First-principles data

According to PBEsol, Mo$_{5}$W (Cmmm) has a volume of 15.4 Å³/atom.
At the HSE06 level, Al$_{2}$Au$_{2}$NbV (C2/m) shows a volume of 16.3 Å³/atom.
At the EAM (force field) level, Cu$_{4}$Ti$_{3}$ (I4/mmm) (+0.5% [001] uniaxial strain) (remark: doubtful: it relaxed to a cell whose proportions differ from the given one's by over 8%) shows a volume of 14.4 Å³/atom. When unstrained Cu4Ti3 (I4/mmm) is measured, the volume is 13.86 Å³/atom (diffraction).
According to LDA, Cs2FCl (R-3m) has a volume of 30.1 Å³/atom.